Calculated properties

Au$_{2}$HgIn in Pmmn was studied in r2SCAN+rVV10, where its volume equals 22.0 Å³ per atom. α-LaC$_{2}$ was studied in r²SCAN, where its volume equals 17.1 Å³ per atom. When LaC2 (I4/mmm) is measured, the volume is 16.95 Å³/atom (diffraction). Ca$_{4}$SnO$_{5}$ in P2$_{1}$/m was studied in r²SCAN, where its volume equals 14.7 Å³ per atom. Li$_{8}$Mn$_{3}$Hf$_{4}$O$_{15}$ in Cm was studied in r2SCAN+U, where its volume equals 10.7 Å³ per atom. Within r²SCAN, ScB in Cmcm is found to have a volume of 13.4 Å³ per atom. Within r²SCAN, SrZn$_{2}$MoN$_{4}$ in Pna2$_{1}$ is found to have a volume of 14.2 Å³ per atom. NiAs-type VTe in P6$_{3}$/mmc was studied in HSE06+D3, where its volume equals 21.6 Å³ per atom. In the lab, it shows a volume of 20.61 Å³/atom (diffraction). Th$_{3}$Mo$_{2}$Os$_{5}$ in P4/mmm was studied in r²SCAN, where its volume equals 19.1 Å³ per atom.